Simulation summary

Q: What does GFN1-xTB (tight binding) give for a sheet of TiSe2?
A: The min. optical phonon freq. at Γ (imag. as negative) is 143.7 cm-1.

Task: estimate the PW91 result for W2SeO9 (P4/mmm) (at 1.5 GPa).
Answer: computed electronic band gap 0.00 eV

Task: estimate the rigid-ion Morse (force field) result for Al2 Ba1 O6 Sn1 (R32) (at 2.5 GPa).
Answer: average volume per atom 10.9 Å³ per atom

Task: estimate the DFT (PBEsol) result for Co2 Ni2 Pd1 (R-3m) ((0001) biaxial strain, ε = +2%).
Answer: net magnetization 1.02 Bohr magnetons per atom

Task: estimate the DFT (PBE) result for As1 In2 P1 (R3m).
Answer: average volume per atom 28.0 Å³ per atom

Q: What does WC give for Co1 Mn1 (P4/mmm)?
A: The electronic DOS g(EF) is 1.069 states/eV per atom, the Fermi-surface average of vF is 3.594 10⁵ m/s, the spin polarization near the Fermi level is 31.98 % and the largest local magnetic moment (spin contribution) is 0.821 Bohr magnetons.

Q: What does PBE+D3 give for RbCuTe (P4/nmm) (+1% biaxial strain in the (001) plane) (remark: without LO-TO splitting)?
A: The maximum zone-center phonon frequency (no LO-TO splitting) is 123 cm-1.

Q: What does DFT (PBE) give for Pb2TeS (R-3m) (remark: without LO-TO splitting)?
A: The maximum zone-center phonon frequency (no LO-TO splitting) is 158 cm-1.

Measurements on unstrained Ag (P63/mmc) find a volume of 17.81 Å³/atom (diffraction).
Q: What does PET-OMAD-S (machine-learned potential) give for 2H-silver (-0.5% axial strain in the [0001] direction)?
A: The average volume per atom is 16.6 Å³ per atom.

Task: estimate the hybrid DFT (HSE06) result for Cu3 Nb1 S2 Se2 (Cmm2).
Answer: computed electronic band gap 2.39 eV

Task: estimate the rigid-ion Morse (force field) result for O6 Sn1 Sr2 Ti1 (Fm-3m) (at 6 GPa).
Answer: average volume per atom 12.3 Å³ per atom

Task: estimate the DFT (PBEsol) result for lanthanum silver oxysulfide (P3m1) (remark: doubtful: it includes the strain energy of another functional's geometry).
Answer: formation energy from the elements -1.74 eV/atom

Task: estimate the DFT (PBE) result for CsScHf2O6 (Amm2).
Answer: hole conductivity effective mass (directional harmonic mean) 1.909 m0

Task: estimate the DFT (PBEsol) result for Al1 Mn2 Sb1 (P21) ((100) biaxial strain, ε = +1.6%).
Answer: average DOS within approximately ±0.2 eV of the Fermi level 0.557 states/eV per atom, spin polarization near the Fermi level -35.67 % and largest local magnetic moment (spin contribution) 2.399 Bohr magnetons

Task: estimate the rVV10 result for Ga1 In1 S2 (R3m).
Answer: average electron effective mass 0.14 m0

Q: What does DFT (PBE) give for SrTi2ZrO6 (P4/mmm)?
A: The average DOS within approximately ±0.2 eV of the Fermi level is 0.479 states/eV per atom.

Task: estimate the DFT-LDA result for S4 Sn1 V1 (P2/m).
Answer: net magnetization 0.10 Bohr magnetons per atom

Measurements on LaCo2P2 (I4/mmm) find a saturation moment per atom of 0.16 μB.
Q: What does vdW-DF-C09 give for ThCr2Si2-type LaCo2P2?
A: The net magnetization is 0.20 Bohr magnetons per atom.

Experiment gives YAlO3 (perovskite, Pnma) a formation enthalpy of -1813.4 kJ/mol (298 K).
Q: What does DFT (r2SCAN) give for yttrium orthoaluminate (R-3c) (remark: doubtful: it includes the strain energy of another functional's geometry)?
A: The formation energy from the elements is -3.60 eV/atom.

Q: What does PBEsol0 give for lithium hexafluoromolybdate(IV) (P42/mnm)?
A: The net magnetization is 0.22 Bohr magnetons per atom.

Q: What does PBE+D3(BJ) give for S2 Se2 Ti1 Zr1 (P-3m1)?
A: The a-axis lattice constant is 3.545 Å, the unit cell dimension c is 11.55 Å, the ρ is 4.770 g cm⁻³ and the avg. NN distance rNN is 2.555 Å.

In the lab, unstrained ZnS (2H, P63mc) shows a band gap of 3.91 eV (2 K, gap at Gamma).
Q: What does GW (G₀W₀@PBE) give for wurtzite ZnS (P63mc) (-2.4% biaxial strain in the (0001) plane)?
A: The computed minimum direct band gap is 3.423 eV.

Q: What does PBEsol+D3(BJ) give for Al1 In1 N2 (I-42d)?
A: The average volume per atom is 12.5 Å³ per atom.

In experiments on unstrained Li2MnO3 (C2/m), the volume is 8.24 Å³/atom (diffraction).
Task: estimate the DFT-LDA result for layered Li2MnO3 (C2/m) ((001) biaxial strain, ε = +1.5%).
Answer: average volume per atom 8.0 Å³ per atom

In the lab, unstrained SiC (P63mc) shows a volume of 10.34 Å³/atom (diffraction).
Q: What does MS2 give for wurtzite silicon carbide ((10-10) biaxial strain, ε = +2.4%)?
A: The average volume per atom is 10.8 Å³ per atom.

Task: estimate the DFT (PBE) result for MnFe2Co4Ni5 (Pmm2) (+1.6% biaxial strain in the (001) plane).
Answer: computed electronic band gap 0.00 eV

Experiment gives MgSnO3 (R-3) a = 5.234 Å (rhombohedral).
Task: estimate the DFT (PBEsol) result for ilmenite-type MgSnO3 (R-3).
Answer: ρ 5.592 g cm⁻³, avg. NN distance rNN 2.045 Å, a-axis lattice constant 5.279 Å, unit cell dimension c 14.10 Å and average Mg-site bond length (6 nearest neighbors) 2.124 Å

Q: What does DFT (PBE) give for Ga3 O6 Sc1 (R3)?
A: The ρ is 5.523 g cm⁻³, the avg. NN distance rNN is 1.964 Å, the a-axis lattice constant is 5.133 Å, the unit cell dimension c is 13.84 Å and the average Sc-site bond length (6 nearest neighbors) is 2.125 Å.

Q: What does GFN1-xTB (tight binding) give for Ge3 Si3 Sn4 (Imm2) (+1.5% axial strain in the [001] direction)?
A: The average volume per atom is 26.9 Å³ per atom.

Q: What does DFT (r2SCAN) give for YAu2Tl (Fm-3m) (at 1 GPa)?
A: The average DOS within approximately ±0.2 eV of the Fermi level is 0.417 states/eV per atom and the Fermi-surface average of vF is 8.982 10⁵ m/s.

Task: estimate the PET-OMAD-S (machine-learned potential) result for Ba2CuTe3 (P-6) (at 2 GPa) (remark: doubtful: it relaxed to a cell whose proportions differ from the given one's by over 8%).
Answer: average volume per atom 44.2 Å³ per atom

Task: estimate the PET-OMat-S (machine-learned potential) result for MgZn3O4 (Pmm2) (-1% biaxial strain in the (001) plane).
Answer: ΔE vs. the undeformed cell 0.862 meV per atom and direction-averaged in-plane stress σip (positive for tension) -1.130 GPa